Calculated properties

W4S5Se3 (Pm), Pm order with 35% unlike pairs / MACE-MPA-0+D3(BJ) (machine-learned potential) / volume 19.0 Å³/atom
MgZn5O6 (P3m1) / GGA-PBEsol / volume 11.8 Å³/atom
Ti5NbN6 (P-3m1) / r²SCAN / volume 9.7 Å³/atom
Zr2CN (P-3m1) / GGA-PBE / volume 12.6 Å³/atom
Ti2TaCu3 (P3m1) / PET-MAD-S 1.6 (machine-learned potential) / volume 14.7 Å³/atom
Li2PbSi (P63/mmc) / GGA-PBEsol / volume 21.7 Å³/atom
iron (Fe) (I4/mmm) / EAM (force field) (remark: doubtful) / volume 12.2 Å³/atom [observed: Fe (Im-3m): volume = 11.76 Å³/atom (298 K, diffraction)]
silicon diselenide (SiSe2) (Pa-3) / GGA-PBEsol / volume 19.1 Å³/atom [observed: SiSe2 (Ibam): volume = 28.28 Å³/atom (diffraction)]
PdPt2Ni9 (Cmmm) / EAM (force field) / volume 11.6 Å³/atom
La2YLuO6 (P3m1), -1.5% biaxial strain in the (0001) plane / MACE-MPA-0 (machine-learned potential) / volume 14.8 Å³/atom
ZrMoN2 (P-3m1) / GGA-PBEsol / volume 10.9 Å³/atom
VF3 (R-3c) / GGA-PBEsol / volume 12.6 Å³/atom [observed: volume = 12.95 Å³/atom (diffraction)]
AlCu (P-6m2) / PBEsol+D3(BJ)-ATM / volume 12.8 Å³/atom [observed: AlCu (C2/m): volume = 14.03 Å³/atom (diffraction)]
barium aluminum tantalate (Ba2AlTaO6) (P4/mmm) / GGA-PBEsol / volume 12.7 Å³/atom
Tl3BiSe3 (R3m) / SevenNet-l3i5 (machine-learned potential) / volume 32.9 Å³/atom
indium(III) antimonide-I / PBE+D3(BJ)+SOC / volume 35.1 Å³/atom [observed: volume = 34.12 Å³/atom (diffraction)]
Ta2Nb2WC5 (R-3m) / PET-OMat-S (machine-learned potential) / volume 11.2 Å³/atom
Fe2AlO4 (Imma) / r²SCAN (remark: not the ground state) / volume 10.2 Å³/atom
WMoS2Se2 (P-6m2), +2% biaxial strain in the (0001) plane / PBE+D3(BJ) / volume 19.1 Å³/atom
YOI (P4/nmm) / vdW-DF2 / volume 26.1 Å³/atom
Ba2ZrTiO6 (Fm-3m), at 10 GPa / SevenNet-l3i5 (machine-learned potential) / volume 13.4 Å³/atom
Sn3Ge8Si3 (Cm), +2.25% uniaxial strain along [001] / GGA-PBE / volume 25.7 Å³/atom
TaMo7 (C2/m), at 4 GPa / EAM (force field) / volume 15.6 Å³/atom
NaCl-type hafnium monocarbide / GGA-PBEsol / volume 12.3 Å³/atom
Pt5PdGe2Si (Pm) / MACE-MPA-0 (machine-learned potential) / volume 15.4 Å³/atom
NbWMo2 (P2/m) / DFT-LDA / volume 15.7 Å³/atom
LaGaO3 (Imma) / SevenNet-l3i5 (machine-learned potential) / volume 12.2 Å³/atom [observed: LaGaO3 (Pnma): volume = 11.74 Å³/atom (diffraction)]
Ga3Al2P5 (Cm), -1% uniaxial strain along [100] / SevenNet-0 (machine-learned potential) / volume 20.8 Å³/atom
double perovskite LiLa2RuO6, +0.75% biaxial strain in the (100) plane / GGA-PBE (remark: not the ground state) / volume 12.7 Å³/atom [observed: unstrained LiLa2RuO6 (P21/c): volume = 12.20 Å³/atom (diffraction)]
wurtzite gallium antimonide (P63mc), at 2 GPa / WC / volume 27.5 Å³/atom
Gd4PtPb (F-43m) / PBE+U / volume 29.0 Å³/atom
pyrochlore lutetium titanate / GGA-PBE / volume 11.7 Å³/atom